Within r2SCAN+D3(BJ), S-site Cl (site 5 of 8) in MoWSn2S8 (P3m1, trigonal) (1/32 substitution) is found to have a lattice constant a of 3.379 Å, a lattice constant c of 24.52 Å, a mean distance from the doped site to its 3 nearest neighbours of 2.536 Å and a change in volume per atom of 0.352 %.
Ag2MgGeSe4 (C2, monoclinic) was studied in PBE0, where its median energy of the optical transitions equals 6.517 eV.
Neutral antisite Sn on the Zr sublattice in SnCuZr (P31m, trigonal) (27-site supercell, all Δμ = 0 relative to the elemental phases) was studied in DFT-HSE06 (remark: doubtful: it includes the strain energy of another functional's geometry), where its defect formation energy equals 2.00 eV.
Within DFT-r2SCAN, Rh5Ba2Ge4 (Fmmm, orthorhombic) is found to have a density of states within about 0.4 eV of the Fermi level of 0.406 states/eV per atom.
Within DFT-HSE06, IrK2Br6 (001) (C2/m, monoclinic) (film thickness 5.9 Å) is found to have a net moment of 0.11 μB/atom.
Within DFT-HSE06, O-site P (site 2 of 2) in Ni4CaO8 (R-3m, rhombohedral) (P doping level: 12.5%) (remark: doubtful: the cells may differ in a second way, such as a distortion that only some of them made, so their differences needn't come from the stated change) is found to have a calculated widest gap near the Fermi level of 1.654 eV, a calculated gap between filled and empty levels of 1.654 eV and a largest spin moment on one atom of 0.819 μB.
Within DFT-r2SCAN, Zn6Ag5Au (Cmmm, orthorhombic) (remark: doubtful: the k-mesh, or the interpolation on it, may be too coarse) is found to have a lattice constant a of 4.297 Å, a lattice constant b of 12.90 Å and a lattice constant c of 6.721 Å.
Zn-site Al in Zn3PdPt2Zr3 (P31m, trigonal) (1/9 substitution) was studied in rev-vdW-DF2 (remark: doubtful: it includes the strain energy of another functional's geometry), where its substitution energy equals -0.67 eV.
Within DFT-PBEsol, Cu2AgCo (11-20) (R3m, rhombohedral) (film thickness 5.2 Å) is found to have a work function of 4.42 eV.
Within DFT-HSE06, a neutral Bi vacancy in ScTl2BiSe4 (P2/m) (32-atom cell) is found to have a calculated widest gap near the Fermi level of 0.623 eV and a calculated gap between filled and empty levels of 0.000 eV.
Ir8RhTi3 (P2/m, monoclinic) was studied in r2SCAN+rVV10, where its calculated band gap equals 0.00 eV.
Cu2C3S3 (P-1) was studied in DFT-PBEsol, where its density of states within about 0.4 eV of the Fermi level equals 0.219 states/eV per atom.
Within WC, neutral antisite In on the Pd sublattice in InPd2Hf (P4/mmm, tetragonal) (cell size N_atoms = 32) is found to have a density of states within about 0.4 eV of the Fermi level of 0.444 states/eV per atom.
A sheet of GaSBr (Pmn21) (1 layer) was studied in rVV10, where its energy of formation equals -0.87 eV/atom.
Within DFT-PBEsol, La2Mg (Cmcm, orthorhombic) is found to have a volume of 31.6 Å³/atom.
Neutral antisite Zr on the Se sublattice (4-fold site) in Zr4ScSe8 (R-3m, rhombohedral) (26-site supercell, all Δμ = 0 relative to the elemental phases) was studied in DFT-PBEsol, where its defect formation energy equals 3.24 eV.
Pb5SnS5Se (Pm) was studied in r2SCAN+rVV10, where its calculated gap between filled and empty levels equals 0.196 eV.
Co-site Ru in Ni3CoNb2 (P63/mmc, hexagonal) (1/6 substitution) was studied in r2SCAN+rVV10 (remark: doubtful: it includes the strain energy of another functional's geometry), where its substitution energy equals -0.10 eV.
MoZnN2 (11-20) (P63/mmc, hexagonal) (film thickness 5.8 Å) was studied in HISS, where its ionization energy equals 4.43 eV.
The (311) surface of α-Sn (Fd-3m) (9.9 Å film, hydrogen-capped) was studied in SCAN+rVV10, where its ionization energy equals 4.84 eV.
GaInN2 (Amm2, orthorhombic) was studied in optPBE-vdW, where its calculated widest gap near the Fermi level equals 0.374 eV and its calculated gap between filled and empty levels equals 0.374 eV. As measured, In0.5Ga0.5N (alloy, wurtzite, P63mc) has a band gap of 1.75 eV (film, 295 K, optical absorption).
A neutral vacant Pd site (site 6 of 7) in Pd13Pt2 (P-1, triclinic) (cell size N_atoms = 30) was studied in mBEEF, where its density of states within about 0.4 eV of the Fermi level equals 1.569 states/eV per atom.
Within DFT (LDA), NaCl-type CeO (001) (film thickness 7.4 Å) is found to have a work function of 1.62 eV.
Within DFT-r2SCAN, a neutral vacant Y site (17-fold site) in Al9Ru2Y3 (Immm, orthorhombic) (cell size N_atoms = 42) is found to have a mean outward shift of the defect site's first shell of neighbours of -0.019 Å and a largest shift of a host atom of 0.060 Å.
S-site Cl in ZnCu2AsS4 (I-42m, tetragonal) (1/16 substitution) was studied in DFT-r2SCAN, where its substitution energy equals -1.10 eV.
Within DFT-HSE06, the (100) surface of YHOSe (P21/m) (15.4 Å film) is found to have an ionization energy of 5.71 eV.
KNaCu2Te2 (P-3m1) was studied in DFT-HSE06, where its calculated smallest direct gap equals 1.584 eV.
Within DFT-PBEsol, CdK2SbH (P21/m, monoclinic) (remark: without LO-TO splitting) is found to have a top optical phonon of 1079 cm-1.
Within DFT-PBEsol, a neutral vacant Cs site (site 2 of 2) in CsC (P31m, trigonal) (supercell size: 36 atoms, chemical potential limit: C-rich) is found to have a defect formation energy of 3.15 eV.
A neutral vacant Hf site in TiHf2Ge2 (P4/mbm, tetragonal) (30-site supercell, all Δμ = 0 relative to the elemental phases) was studied in PET-MAD-S 1.6 (machine-learned potential), where its defect formation energy equals 2.86 eV.
Ru-site Mn in Ru2MgGe2 (I4/mmm, tetragonal) (1/10 substitution) was studied in DFT-PBEsol, where its substitution energy equals 0.80 eV.
Within DFT-PBEsol, RhCrHf2 (P4/mmm, tetragonal) is found to have an energy of formation of -0.41 eV/atom.